Calculated properties

At the HSE level, CaAs2N4 in Cc shows a calculated band gap E$_{g}$ of 3.5 eV. According to HSE06+D3(BJ), BSe in R-3m (at 0.5 GPa) has a calculated band gap E$_{g}$ of 2.4 eV. At the HSE level, scheelite-type YVO4 in I41/a (-2% biaxial strain in the (100) plane) shows a calculated band gap E$_{g}$ of 4.3 eV. When unstrained YVO4 (I41/amd) is measured, the band gap is 3.5 eV. According to r²SCAN, monoclinic Cu$_{2}$SiS$_{3}$ in Cc, no. 9 (+5.4% shear strain between [010] and [100]) has a calculated band gap E$_{g}$ of 1.6 eV. When unstrained Cu2SiS3 (Cc) is measured, the band gap is 2.56 eV (powder).